How well do first-principles methods describe Hf5CuSn3 (P63/mcm)?

Lattice constant c
- calculated, PBEsol: 5.751 Å
- measured: 5.815 Å (X-ray powder diffraction)

Lattice constant a
- calculated, PBEsol: 8.484 Å
- measured: 8.51 Å (X-ray powder diffraction)